First-principles data

As measured, NaTaO3 (Pnma) has a volume of 12.54 Å³/atom (diffraction). With LAK, we obtain for NaTaO$_3$ (sodium metatantalate) (space group Fd$\bar{3}$m) an average volume per atom of 14.3 Å³/atom.